DFT results

With r2SCAN-L, we obtain for rhombohedral AuIrS₂ in R3̄m, No. 166 (uniaxial [0001] strain of -1%) a V/N of 19.6 Å^3/atom.
With r²SCAN, we obtain for tetragonal Ag₂PbTe₄Zn in I4̄2m, No. 121 (under 1 GPa pressure) a V/N of 32.3 Å^3/atom.
Calculations on trigonal Ge₂S₁₀Sn₃ in P3̄m1, No. 164 (-1.6% (0001) biaxial strain) with r2SCAN+rVV10 yield a V/N of 21.3 Å^3/atom.
Calculations on Nb2W3C2N3 in P-6m2 with OFR2 yield a V/N of 10.6 Å^3/atom.
With vdW-DF2, we obtain for Ag2GeTe3 in Cmc21 a V/N of 35.8 Å^3/atom.
With SOGGA, we obtain for TeO2 in Fdd2 (-1% uniaxial strain along [010]) (remark: doubtful: it relaxed to a cell whose proportions differ from the given one's by over 8%) a V/N of 15.1 Å^3/atom. As measured, unstrained TeO2 (P41212) has a volume of 14.66 Å³/atom (diffraction).
Calculations on tetragonal Ag₂Zn in I4/mmm, No. 139 (+1.2% (100) biaxial strain) with r²SCAN yield a V/N of 16.2 Å^3/atom.
With GGA-PBEsol, we obtain for monoclinic CaCd₂K₂Te₄ in C2/m, No. 12 a V/N of 33.6 Å^3/atom.
With PET-OMat-S (machine-learned potential), we obtain for tetragonal Cr₈Nb₃Ta in P4̄m2, No. 115 a V/N of 14.0 Å^3/atom.
Calculations on tetragonal CCuIrLa₂ in P4/mmm, No. 123 with r2SCAN+rVV10 yield a V/N of 21.6 Å^3/atom.
Calculations on AgSb2Sn in P4mm with HSE yield a V/N of 24.4 Å^3/atom.
Calculations on Sr2EuCaMg2 in I4/mmm with GGA-PBEsol (remark: not the ground state) yield a V/N of 37.2 Å^3/atom.
With GGA-PBEsol, we obtain for tetragonal CCa₂La₄NSn₂ in I4/mmm, No. 139 a V/N of 25.6 Å^3/atom.
Calculations on ZB indium phosphide (uniaxial [110] strain of +2.4%) with OFR2 yield a V/N of 25.7 Å^3/atom. As measured, unstrained InP (F-43m) has a volume of 25.03 Å³/atom (diffraction).
With HSE03+SOC, we obtain for trigonal C₂P₂Ta₃Ti in P3m1, No. 156 a V/N of 13.1 Å^3/atom.
With PET-MAD-S 1.6 (machine-learned potential), we obtain for L12 AlCu₃ a V/N of 12.1 Å^3/atom.
Calculations on B2AsSb in P-4m2 (-2.25% uniaxial strain along [001]) with r²SCAN yield a V/N of 15.7 Å^3/atom.
With r²SCAN, we obtain for rhombohedral Hg₂Li₂PSb in R3m, No. 160 (uniaxial [11̄00] strain of -1.5%) a V/N of 21.9 Å^3/atom.
With GGA-PBEsol, we obtain for monoclinic AuNi₄ in C2/m, No. 12 a V/N of 12.0 Å^3/atom.
With r²SCAN, we obtain for In2Si2O7 in C2/m (-2.4% uniaxial strain along [010]) a V/N of 11.9 Å^3/atom. In experiments on unstrained In2Si2O7 (C2/m), the volume is 11.89 Å³/atom (300 K, diffraction).
Calculations on cubic AsRhSe in P2₁3, No. 198 with GGA-PBEsol yield a V/N of 17.3 Å^3/atom.
Calculations on orthorhombic CoMgZr in Cmcm, No. 63 with LDA yield a V/N of 17.6 Å^3/atom.
Calculations on Sc4Sb3Se in Pm-3m with SCAN+rVV10 yield a V/N of 23.9 Å^3/atom.
With HSE06+D3(BJ), we obtain for trigonal Hf₂Se₄TaTe₂ in P3m1, No. 156 (uniaxial [11̄00] strain of -1%) a V/N of 23.7 Å^3/atom.